DFT results

- LuYO3 [P3m1], (11-20) surface, 7.2 Å film: HSE06@PBE electron affinity 1.45 eV
- Ti<sub>2</sub>GaAs<sub>3</sub> [P-6m2], neutral Ga vacancy, calculated in a cell of 24 atoms: PBE density of states within about 0.4 eV of the Fermi level 0.468 states/eV per atom
- CaSn [Cmcm], (100) slab, 7.2 Å thin film: PBE work function 3.44 eV
- Y2Sc3AlN6 [Pmmm]: PET-OMat-S (machine-learned potential) shear modulus (Hill average) 122.5 GPa, Young's modulus (Hill average) 298.9 GPa, highest zone-centre vibration of the computed cell 659.5 cm⁻¹
- Cr<sub>2</sub>AlAs [P2<sub>1</sub>], (100) slab, 4.7 Å thin film: PBE density of states within about 0.2 eV of the Fermi level 0.621 states/eV per atom, largest spin moment on one atom 0.000 μB
- YScInAlN4 [Pm]: PBEsol0 computed band gap 2.74 eV
- ordered Hf<sub>0.25</sub>Zr<sub>0.75</sub>Si [Pm]: PBE volume 17.7 Å³ per atom
- Co<sub>2</sub>NiRuSi<sub>8</sub> [Fmmm]: TPSS density of states within about 0.4 eV of the Fermi level 0.344 states/eV per atom
- CaBi2, (001) film, about 9 Å thick: r2SCAN work function 3.60 eV
- HfZrNi2Sn2 [R3m], (11-20) surface, 6.4 Å film: LDA work function 4.51 eV
- ordered In<sub>0.5</sub>Ga<sub>0.5</sub>O [R3m], freestanding sheet, 4 ML: PET-MAD-S 1.6+D3(BJ) (machine-learned potential) cleavage energy 0.63 J/m²
- VCrCl<sub>6</sub>, freestanding sheet: r2SCAN ionization energy 6.80 eV
- baddeleyite-type TiO2 [P21/c], (100) surface, 14.1 Å film: PBEsol mean distance to the nearest neighbour 1.881 Å, distance between the film's outermost nuclei 13.41 Å, shortest distance between two atoms 1.776 Å
- Li<sub>5</sub>Sn<sub>2</sub> [R-3m], neutral Sn vacancy, Sn-rich environment, 28 atoms per supercell: RPBE (remark: doubtful: it includes the strain energy of another functional's geometry) formation energy 1.52 eV
- alpha-MoTe<sub>2</sub>, freestanding sheet, 2 ML: vdW-DF-cx computed band gap 0.96 eV; vs lab value: MoTe2 (P63/mmc): optical gap 1.1 eV (monolayer, direct)
- MgZn<sub>2</sub>O<sub>3</sub> [R3], neutral O vacancy (site 1 of 4), calculated in a cell of 24 atoms: r2SCAN mean outward shift of the defect site's first shell of neighbours -0.134 Å, largest shift of a host atom 0.198 Å
- zinc blende GaP [F-43m], (110) slab, 11.5 Å thin film: HSE06@PBE ionization energy 5.75 eV; vs lab value: ionisation energy 6.01 eV ((110) face)
- CoNiSi4 [P4/mmm], (101) surface, 9.2 Å film: PBE+rVV10L density of states within about 0.2 eV of the Fermi level 0.223 states/eV per atom
- CaPbMo<sub>2</sub>O<sub>8</sub> [I-4], Nb substituting for Mo (site 1 of 2), site fraction 1/4: PET-MAD-S 1.6 (machine-learned potential) substitution energy -0.39 eV
- CdZn<sub>2</sub>S<sub>3</sub> [I-4m2], (100) slab, 7.9 Å thin film: PBE+U electron affinity 3.97 eV
- face-centered cubic Ag, (110) slab, 13.2 Å thin film: SCC-DFTB (tight binding) density of states within about 0.2 eV of the Fermi level 0.325 states/eV per atom
- Fe3Co [Cmmm], (010) surface, 4.0 Å film: PBEsol surface energy 2.69 J/m²
- NbWS<sub>4</sub> [Cm], freestanding sheet, 2 ML: r2SCAN+rVV10 density of states within about 0.2 eV of the Fermi level 0.437 states/eV per atom
- Ga<sub>2</sub>BP<sub>3</sub> [Cc], neutral B antisite on the Ga site (site 1 of 2), 36-atom host supercell, chemical potentials taken from the elemental phases: LDA formation energy 0.96 eV